DFT-PBE predicts that Ga2BeIr2Nb2 (I-42d) has a density of 10.73 g/cm³, an energy above competing phases of 12 meV/atom and a cohesive energy of 5.83 eV/atom.
DFT-r2SCAN gives PdEuH2 (P4/mmm) a volume of 13.1 Å³/atom.
DFT-PBE gives PdAgF6 (P-1) a largest atomic moment of 0.45 μB, a magnetisation of 0.00 T and a lead of parallel spins over the best other order of -1 meV per magnetic atom.
r2SCAN+rVV10 predicts that PtK2O2 (Immm) has a theoretical least direct gap of 2.24 eV.
DFT-HSE06 gives NaBC2O6 (C2) a magnetic moment of 0.00 μB/atom.
r2SCAN+rVV10 predicts that cubic SnCsBr3 has a volume of 38.5 Å³/atom.
GW (G0W0 from r2SCAN) predicts that double perovskite ScNaCs2Cl6 has a theoretical band gap of 7.42 eV.
r2SCAN+rVV10 gives KRuO4F (R3) a volume of 14.6 Å³/atom.
DFT-r2SCAN gives MnGa2S4 (I-4) a volume of 21.9 Å³/atom. When MnGa2S4 (C2/c) is measured, the volume is 20.77 Å³/atom (diffraction).
r2SCAN+U gives Li3Ni4F18 (P321) a density of 3.80 g/cm³, an energy above competing phases of 66 meV/atom and a states at Fermi level of 0.51 per eV per atom.
DFT-r2SCAN predicts that Be2NbZrB2 (P63/mmc) has a magnetic moment of 0.00 μB/atom.
DFT-r2SCAN gives YLa3N4 (R-3m) a bulk modulus of 138 GPa.
DFT-r2SCAN gives BeTi2ScC4 (Immm) a shear modulus of 163 GPa and a Young's modulus of 390 GPa.
DFT-r2SCAN predicts that CuNa3C4 (R3m) has a formation energy of 0.27 eV/atom.
DFT-HSE06 gives thortveitite-type Mg2As2O7 a theoretical band gap of 5.56 eV.
DFT-PBE gives cubic PdK2Br6 a magnetic moment of 0.00 μB/atom.